Computed values

CsRbSe (100) in No. 129, film 8.6 angstroms in thickness / HSE06@PBE / calculated electronic band gap 2.25 eV
NaI in Fm-3m / DFT (PBE) / E$_{f}$ -1.39 eV atom⁻¹ [measured: formation enthalpy = -287.9 kJ/mol (298 K, thermochemical table)]
zinc-blende HgSe in F-43m, (110) surface, 6.6 Å film / DFT (PBE) / average nearest-neighbour interatomic distance 2.651 Å / vertical distance between the film's topmost and bottommost nuclei 4.742 Å / shortest interatomic contact 2.632 Å
HfTiO$_{4}$ (100) in No. 12, film 10.1 angstroms in thickness / RPBE (remark: doubtful: it includes the strain energy of another functional's geometry) / surface formation energy 0.75 J/m^2
YLuCl$_{6}$ in No. 5, freestanding sheet, 3 ML / r²SCAN+D3(BJ)-ATM / energy of cleavage 0.14 J/m^2
β-AlGaO$_{3}$ (100), film 17.7 angstroms in thickness / HSE06@PBE / calculated electronic band gap 4.76 eV [measured: AlGaO3 (alloy, R-3c): band gap = 6.45 eV (film, XPS energy-loss onset)]
NbTi3Si4 in Pmmm, neutral Si vacancy (next to 4 Si and 8 Ti), 32-atom cell / r2SCAN meta-GGA / electronic DOS in a window of about ±0.4 eV centered on the Fermi energy 0.607 states/eV per atom
PtS$_{2}$ in No. 164, freestanding sheet, 4 ML / PET-OMat-S+D3(BJ) (machine-learned potential) / energy of cleavage 0.64 J/m^2
In$_{2}$SeS in No. 187 / PBE+D3(BJ) / modulus of rigidity (Hill average) 16.62 GPa / E$_{Hill}$ 41.98 GPa / C11 70.40 GPa / C12 24.65 GPa
Zn$_{3}$Al$_{2}$SnO$_{8}$ in No. 8, neutral O vacancy (site 8 of 8), 28 atoms per supercell, pure elements as reference / SevenNet-0 (machine-learned potential) / E$_{f}$ 4.57 eV
TiIrO$_{3}$ in No. 161 / DFT (PBE) / electronic DOS in a window of about ±0.4 eV centered on the Fermi energy 0.573 states/eV per atom / near-E$_{F}$ spin polarization 53.05 % / max. atomic spin moment m$_{s}$ 0.390 μ_B
Y$_{4}$ClF$_{3}$, freestanding sheet / DFT (PBE) (remark: doubtful: the cell and its end members may not have kept one structure) / alloy formation energy referenced to the corresponding YCl and YF sheets -32.04 meV/atom
B1 CdO (001), film 14.1 angstroms in thickness / DFT (PBEsol) / electronic DOS in a window of about ±0.2 eV centered on the Fermi energy 0.055 states/eV per atom
SnGe$_{9}$Si$_{2}$ in No. 156, Sn-site Ga, substituted fraction x = 1/4 / DFT-LDA (remark: doubtful: the moment doesn't fit the electron count, so bands are partly filled on this k-mesh) / total magnetic moment per cell 0.608 μ_B / max. atomic spin moment m$_{s}$ 0.049 μ_B
MgCdICl$_{3}$, freestanding sheet / DFT (PBEsol) / VBM depth below vacuum 6.84 eV
thortveitite-type In2Ge2O7 in C2/m, (110) surface, 15.7 Å film / DFT (PBEsol) / average nearest-neighbour interatomic distance 1.839 Å / vertical distance between the film's topmost and bottommost nuclei 15.09 Å / shortest interatomic contact 1.743 Å
FeSb$_{2}$, slab cut parallel to the (010) plane, around 13 Å in thickness / DFT (PBEsol) (remark: doubtful) / unit-cell parameter a 3.118 Å / length of lattice vector b 5.774 Å / average nearest-neighbour interatomic distance 2.495 Å / distance between the outermost atomic planes 11.62 Å
HfZr$_{3}$P$_{4}$I$_{4}$ in No. 156 / PBE+D3(BJ) / static relative permittivity 19.3
τ-Co$_{23}$B$_{6}$, Co-site Ni (next to 4 Co), substituted fraction x = 1/23 / DFT (PBEsol) / unit-cell parameter a 10.27 Å / average distance from the dopant site to its 4 nearest neighbors 2.308 Å / lattice volume change on a per-atom basis 0.069 %
ScInAl$_{2}$N$_{4}$ in No. 6 / DFT (PBEsol) (remark: doubtful: the cell and its end members may not have kept one structure) / energy of mixing ΔE$_{mix}$ (reference states: InAlN$_{2}$ and ScAlN$_{2}$, both in space group Pmn21) 16.43 meV/atom
PbSnO$_{2}$ in No. 25 / rVV10 / unit-cell parameter a 3.980 Å / length of lattice vector b 11.94 Å / length of lattice vector c 4.989 Å / theoretical density 7.519 g/cm3 / average nearest-neighbour interatomic distance 2.271 Å / average interlayer spacing 4.989 Å
MoNiP in No. 189, P-site S (3-fold site), substituted fraction x = 1/9 / DFT (PBE) / electronic DOS in a window of about ±0.4 eV centered on the Fermi energy 0.693 states/eV per atom
rhombohedral GeSe / r2SCAN meta-GGA / calculated largest gap near E$_{F}$ 0.323 eV / calculated gap between the highest occupied and lowest unoccupied levels 0.323 eV [measured: GeSe (orthorhombic, Pnma): band gap = 1.16 eV]
rutile-type IrO$_{2}$, neutral O vacancy, 24-atom host supercell / optB88-vdW / electronic DOS in a window of about ±0.4 eV centered on the Fermi energy 0.492 states/eV per atom
K$_{2}$PtC$_{2}$ (11-20) in No. 164, film 7.6 angstroms in thickness / r2SCAN meta-GGA / electron affinity χ 2.14 eV
In$_{4}$GaSb$_{5}$ in No. 44 / DFT (PBEsol) / cell volume per atom 33.4 Å³ per atom
ScIn$_{3}$N$_{4}$ in No. 221, neutral N vacancy (next to 6 In), 32 atoms per supercell, pure elements as reference / DFT (PBE) (remark: doubtful: it includes the strain energy of another functional's geometry) / E$_{f}$ 1.52 eV
HfZr$_{2}$TiSO$_{7}$ in No. 5 / DFT (PBEsol) (remark: doubtful: the cell and its end members may not have kept one structure) / energy of mixing ΔE$_{mix}$ (reference states: HfZr$_{2}$TiO$_{8}$ and HfZr$_{2}$TiS$_{8}$, both in space group C222) 140.3 meV/atom
YAl$_{2}$Si$_{2}$ (11-20) in No. 164, film 6.3 angstroms in thickness / WC / electronic DOS g(E$_{F}$) 0.314 states/eV per atom
InGa$_{4}$As$_{5}$ in No. 44 / SevenNet-l3i5 (machine-learned potential) / modulus of rigidity (Hill average) 28.42 GPa / E$_{Hill}$ 73.03 GPa / isotropic Poisson ratio (VRH) 0.285 / Vickers hardness (empirical model) 4.291 GPa / polycrystalline longitudinal sound velocity 4.294 km s⁻¹ / S-wave velocity of the polycrystalline material 2.355 km s⁻¹
cubic ordered K0.25Rb0.75NaTe in P-43m, no. 215 / DFT (PBEsol) / average high-frequency dielectric constant 3.988 / long-wavelength refractive index n$_{∞}$ averaged over polarisation directions 1.997 / n$_{e}$ − n$_{o}$ 0.000
Ge$_{2}$N$_{2}$O (010) in No. 36, film 8.8 angstroms in thickness / HSE06@PBE / calculated electronic band gap 2.88 eV